DFT results

We ran r²SCAN+rVV10 on BaIn2Te2 (space group Pmm2) and found that its computed band gap is 0.00 eV.
We ran DFT-r2SCAN on orthorhombic PTc2 (space group Pnma, #62) and found that its volume per atom is 13.4 Å3/atom.
We ran DFT-r2SCAN on BaCaSn2 (space group Pmmn) and found that its formation energy is -0.78 eV/atom.
Experiment gives CuO2Sc (R-3m) a volume of 12.75 Å³/atom (diffraction). We ran DFT-r2SCAN on delafossite CuO2Sc (space group R-3m, #166) and found that its volume per atom is 12.7 Å3/atom.